r2SCAN gives Ta4WMo5 (P4/mmm) a lattice parameter a of 3.203 Å, a cell parameter along the c axis of 16.05 Å, a mass density of 14.00 g/cm³, a mean NN distance of 2.767 Å and a closest atom–atom distance of 2.744 Å.
PBEsol gives a B_C center in K2PtC6N6 (P-31m) (1 out of 18) a lattice parameter a of 7.401 Å, a cell parameter along the c axis of 6.753 Å, a mean nearest-neighbor distance d_NN of the dopant site of 1.326 Å and a lattice volume change on a per-atom basis of 0.575 %.
r2SCAN gives Zr4Zn2In5 (P2/m) a lattice parameter a of 7.480 Å, a b-axis length of 3.221 Å, a cell parameter along the c axis of 9.551 Å and a β angle of the conventional unit cell of 94.85 deg.
PBEsol gives Ti4MnCo3 (P4/mmm) a lattice parameter a of 2.956 Å, a cell parameter along the c axis of 11.52 Å, a mass density of 6.985 g/cm³, a mean NN distance of 2.517 Å and a mean nearest-neighbour (NN) distance of cobalt for a coordination number of 14 of 2.707 Å.
r2SCAN gives a Ga_Zn center (site 1 of 2) in ordered Mg0.5Zn0.5O (Pmma) (1 out of 8) a lattice parameter a of 8.505 Å, a b-axis length of 3.020 Å, a cell parameter along the c axis of 6.020 Å, an avg. dopant–NN distance (6 neighbors) of 2.089 Å and a lattice volume change on a per-atom basis of 1.656 %.
r2SCAN gives the calcium palladium gallium germanide CaPd2GaGe (P4/nmm) a lattice parameter a of 4.177 Å and a cell parameter along the c axis of 10.70 Å.
r2SCAN gives PdAu2Sn3 (R-3c) a lattice parameter a of 7.341 Å and a cell parameter along the c axis of 16.85 Å.
r2SCAN gives In2AlPAs2 (P1) a lattice parameter a of 4.166 Å, a b-axis length of 7.212 Å and a cell parameter along the c axis of 11.01 Å.
HSE06 predicts that a Rh_Ge center (site 1 of 3) in triclinic CaGe2O5 (1 out of 8) has a lattice parameter a of 5.481 Å, a b-axis length of 5.537 Å, a cell parameter along the c axis of 6.959 Å, an avg. dopant–NN distance (6 neighbors) of 1.978 Å and a lattice volume change on a per-atom basis of 1.332 %.
r2SCAN gives Na2SnF6 (P-31m) a lattice parameter a of 5.430 Å and a cell parameter along the c axis of 4.741 Å.
r2SCAN gives a Pb_Mn center in perovskite LuMnO3 (with 12.5% lead) a lattice parameter a of 5.828 Å, a b-axis length of 7.432 Å, a cell parameter along the c axis of 5.253 Å, an avg. dopant–NN distance (6 neighbors) of 2.352 Å and a lattice volume change on a per-atom basis of 3.940 %.
PBEsol predicts that Se substituting for Te (6-fold site) in a sheet of As4S3Te3 (1 in 6) has a lattice parameter a of 3.751 Å, a b-axis length of 6.642 Å, an out-of-plane distance between the outermost atoms of 6.711 Å, an avg. dopant–NN distance (6 neighbors) of 2.807 Å and a per-atom area change ΔA/A_0 of -1.316 %.
r2SCAN predicts that intermetallic Mg4Pd5Au4 (P-1) has a lattice parameter a of 4.056 Å, a b-axis length of 7.472 Å and a cell parameter along the c axis of 7.478 Å.
r2SCAN predicts that a Ba_K center in KTiF2Cl2 (P4/mmm) (1 out of 4) has a lattice parameter a of 3.937 Å, a cell parameter along the c axis of 8.314 Å, an avg. dopant–NN distance (8 neighbors) of 3.185 Å and a lattice volume change on a per-atom basis of 1.999 %.
HSE06 gives a Nb_Ga center in hexagonal YGaO3 (P6_3cm) (1 out of 6) a lattice parameter a of 6.195 Å, a cell parameter along the c axis of 11.44 Å, an avg. dopant–NN distance (5 neighbors) of 1.934 Å and a lattice volume change on a per-atom basis of 3.123 %.
HSE06 predicts that RbHg2AlTe4 (I222) has a lattice parameter a of 7.203 Å, a b-axis length of 8.945 Å, a cell parameter along the c axis of 9.669 Å, a mass density of 5.459 g/cm³, a mean NN distance of 2.797 Å and a mean nearest-neighbour (NN) distance of aluminum for a coordination number of 4 of 2.633 Å.
r2SCAN gives a Hf_Ga center in alpha-AgGaO2 (R-3m) (with 14.3% hafnium) a lattice parameter a of 3.018 Å, a cell parameter along the c axis of 19.02 Å, an avg. dopant–NN distance (6 neighbors) of 2.085 Å and a lattice volume change on a per-atom basis of 4.459 %.
r2SCAN predicts that CsAg3Se2 (C2/m) has a lattice parameter a of 16.74 Å, a b-axis length of 4.428 Å and a cell parameter along the c axis of 9.256 Å. Measurements on CsAg3Se2 (C2/m) find a = 16.742, b = 4.441, c = 9.097 Å (diffraction, on the paper's own axes).
r2SCAN gives a Sb_Ti center in intermetallic Ti2Rh (I4/mmm) (1 out of 18) a lattice parameter a of 3.052 Å, a cell parameter along the c axis of 9.922 Å, an avg. dopant–NN distance (14 neighbors) of 2.938 Å and a lattice volume change on a per-atom basis of 1.050 %.
r2SCAN gives a Ni_Ag center in barium silver antimonide BaAgSb (P6_3/mmc) (1 out of 8) a lattice parameter a of 4.801 Å, a cell parameter along the c axis of 9.453 Å, an avg. dopant–NN distance (3 neighbors) of 2.620 Å and a lattice volume change on a per-atom basis of -1.211 %.
r2SCAN gives a P_S center (site 3 of 5) in Zn7S5Te2 (P1) (1 out of 10) a lattice parameter a of 3.865 Å, a b-axis length of 8.948 Å, a cell parameter along the c axis of 9.797 Å, an avg. dopant–NN distance (4 neighbors) of 2.285 Å and a lattice volume change on a per-atom basis of -0.135 %.
HSE06 gives ordered Rb2Se0.5Te0.5 (R-3m) a lattice parameter a of 5.880 Å, a cell parameter along the c axis of 28.79 Å, a mass density of 3.169 g/cm³, a mean NN distance of 3.535 Å and a closest atom–atom distance of 3.479 Å.
r2SCAN gives Zr3TiN4 (P-1) a lattice parameter a of 3.191 Å, a b-axis length of 5.516 Å and a cell parameter along the c axis of 5.528 Å.
PBEsol predicts that a Ta_Nb center (site 1 of 3) in intermetallic Nb5Ru (C2/m) (1 out of 20) has a lattice parameter a of 4.560 Å, a b-axis length of 13.69 Å, a cell parameter along the c axis of 3.213 Å, an avg. dopant–NN distance (8 neighbors) of 2.781 Å and a lattice volume change on a per-atom basis of 0.003 %.